formula	space group	case	theory	remark	result	measured
MgCaS₂	No. 63	(001) surface, 13.7 Å slab	GGA-PBEsol	-	surface energy σ 0.36 J m-2	-
tetragonal VLaO₄	-	-	DFT-LDA	-	computed largest spacing between adjacent energy levels near the Fermi level 3.004 eV; computed HOMO-LUMO gap 3.004 eV	VLaO4 (P21/c): optical gap 3.4 eV (roughly, from a Tauc plot that assumes an indirect gap, at room temperature, by diffuse reflectance, on a polycrystal)
monoclinic NbYO₄	-	Cu dopant on a Nb site, 1 of 4 replaced	GGA-PBEsol	-	energy of substitution 11.84 eV	-
PtCo₃Fe₂	No. 164	neutral Co vacancy (11-fold site), supercell of 36 atoms	r²SCAN	-	average outward displacement of the defect's nearest neighbors -0.062 Å; maximum host-atom displacement 0.119 Å	-
Ga₈Pt₅NiSr₂	No. 74	far configuration	PET-MAD-S 1.6 (machine-learned potential)	-	energy change ΔE on forming the pair from isolated defects -0.030 eV	-
Y8GaGe3Te4	R-3m	neutral Te-on-Y antisite (next to 3 Ge and 3 Te), 32-atom cell	r²SCAN	-	average outward displacement of the defect's nearest neighbors 0.075 Å; maximum host-atom displacement 0.202 Å	-
CrYO₄F	No. 12	neutral Cr vacancy, supercell of 28 atoms	LC-ωPBE	doubtful	computed largest spacing between adjacent energy levels near the Fermi level 7.070 eV	-
Mo₃TiSTe₇	No. 6	neutral Mo antisite on the Te site (site 4 of 7), 24-atom supercell, referenced to the pure elements	DFT-LDA	doubtful: it includes the strain energy of another functional's geometry	defect formation energy 4.18 eV	-